Simulation summary

Compound	Space group	Case	Functional	Remark	Mean atomic volume [Å³ per atom]	observed
Sn2GeSi	P3m1	at 4.5 GPa	LAK	-	27.4	-
monoclinic ordered Si0.5Ge0.5	No. 8	1 GPa	PET-MAD-S 1.6 (machine-learned potential)	-	22.0	-
monoclinic Zr2NbCN2	No. 8	ordered, space group Cm, 44% unlike pairs	PBEsol	-	12.5	-
orthorhombic ordered PbZr0.5Ti0.5O3	No. 38	(001) biaxial strain, ε = +2.25%	SevenNet-0 (machine-learned potential)	-	14.4	-
GeSi5N8	Pm	-2% biaxial strain in the (001) plane	PET-OMAD-S+D3(BJ) (machine-learned potential)	-	10.4	-
tetragonal ordered Mo0.5W0.5O3	No. 123	(001) biaxial strain, ε = +0.5%	PBEsol	-	13.8	-
tetragonal Cs2LiGaI6	No. 123	-	PBE	-	42.0	-
hexagonal TiRh	No. 187	-	LAK	doubtful: it relaxed to a cell whose proportions differ from the given one's by over 8%	16.0	TiRh (P4/mmm): volume 14.95 Å³/atom (diffraction)
rhombohedral ScLaBiAlO6	No. 146	-	SevenNet-l3i5 (machine-learned potential)	-	12.5	-
rhombohedral TiTa2NbCo8	No. 160	uniaxial strain ∥ [0001]: +0.8%	PBEsol	-	12.1	-
CuPt-ordered InAlP2	R3m	+0.75% uniaxial strain along [11-20]	rev-vdW-DF2	-	23.5	-
hexagonal LaFeNi4	No. 187	-	MACE-MPA-0 (machine-learned potential)	-	14.7	-
ZnSiP2	R3m	-	rev-vdW-DF2	-	19.3	-
CoAgAs4	P21/c	-	vdW-DF-cx	-	17.9	-
rhombohedral AgZn	No. 166	-	PBE	-	16.4	AgZn (Pm-3m): volume 15.72 Å³/atom (diffraction)
hexagonal ordered ScGa0.5Al0.5O3	No. 187	uniaxial strain ∥ [1-100]: -1.5%	PBEsol	-	10.6	-
HfSeTe	P3m1	at 2 GPa	PBE+D3(BJ)	-	25.1	-
monoclinic ZrSi3O8	No. 12	-	vdW-DF-C09	-	9.1	-
zinc-blende ZnS	No. 216	-	PBE	-	20.2	volume 19.78 Å³/atom (diffraction)
trigonal ordered Ta0.25Nb0.75SSe	No. 156	(0001) biaxial strain, ε = +3.6%	PBE+D3(BJ)	-	21.0	-
Hf3TiO8	Pm-3m	-	r2SCAN	-	10.3	-
In2GaSb3	P-3m1	-	MACE-MPA-0 (machine-learned potential)	-	27.0	-
monoclinic WTa3SeTe7	No. 6	-	optB88-vdW	-	27.2	-
rhombohedral ordered InAl0.5Ga0.5O3	No. 146	12 GPa	MACE-MPA-0 (machine-learned potential)	-	10.3	-
B1 SrO	-	uniaxial strain ∥ [001]: -2%	rigid-ion Morse (force field)	-	16.8	unstrained SrO (Fm-3m): volume 17.19 Å³/atom (298 K, diffraction)
hexagonal close-packed Ni	-	-	WC	-	10.5	Ni (Fm-3m): volume 10.94 Å³/atom (diffraction)
TiSnS2Se2	Pm	-	PBE+D3(BJ)	-	22.3	-
tetragonal ordered SnS0.5Se0.5	No. 123	-	PBE	-	26.4	-
cubic LaB6	No. 221	uniaxial strain ∥ [001]: +0.75%	PET-OMat-S (machine-learned potential)	-	10.3	unstrained LaB6 (Pm-3m): volume 10.26 Å³/atom (diffraction)
trigonal In6SbAs5	No. 156	uniaxial strain ∥ [0001]: -2%	PET-MAD-S 1.6+D3(BJ) (machine-learned potential)	-	28.7	-
orthorhombic CuTaRuCo5	No. 25	-	MACE-MPA-0 (machine-learned potential)	-	12.2	-
rhombohedral ordered HfGe0.75Sn0.25	No. 160	-	PET-MAD-S 1.6 (machine-learned potential)	doubtful: it relaxed to a cell whose proportions differ from the given one's by over 8%	20.8	-